Calculated properties

At the HSE06 level, Ba2Ca2Sb2Se (I4/mmm) shows a formation energy of -1.44 eV per atom.
At the r2SCAN level, ScO2 (Fm-3m) shows a volume of 10.8 Å³ per atom.
At the r2SCAN+D3(BJ) level, Lu2Br5 (P21/m) (-1.5% uniaxial strain along [010]) shows a lattice constant a of 7.982 Å, a lattice constant b of 3.749 Å, a lattice constant c of 13.10 Å, a density of 6.351 g/cm³, a mean distance to the nearest neighbour of 2.793 Å and a shortest distance from Lu to its first shell of neighbours of 2.748 Å.
At the PBEsol level, Hf2VW3 (P4/mmm) shows a bulk modulus of 202 GPa.
According to r2SCAN, ScAuPd (P4/mmm) has a formation energy of -0.86 eV per atom.
At the PBEsol level, Hf5Ga2Ge3 (R-3m) shows a calculated band gap of 0.00 eV.
At the PBEsol level, CdGa2 (I4/mmm) shows a bulk modulus of 59 GPa.
According to PET-OMat-S (machine-learned potential), MnPd5As (P4/mmm) (-3% biaxial strain in the (001) plane) (remark: not the ground state) has a volume of 15.5 Å³ per atom.
At the WC level, InGeTe2 (P4/mmm) (remark: doubtful: it includes the strain energy of another functional's geometry) shows an energy relative to the R-3m order of 11.57 meV/atom.
According to r2SCAN+D3(BJ)-ATM, AgSbS16F6 (C2/c) (at 1 GPa) has a volume of 20.3 Å³ per atom. Experiment gives AgSbS16F6 (C2/c) at ambient pressure a volume of 21.92 Å³/atom (diffraction).
At the LDA level, tantalum carbide (P-62m) (on the lattice of TaN) shows a density of states within about 0.2 eV of the Fermi level of 0.682 states/eV per atom.
At the HSE06 level, BaPd4O8 (R-3m) (remark: doubtful: a missing or small moment may come from starting with too little spin, or none) shows a calculated band gap of 0.00 eV.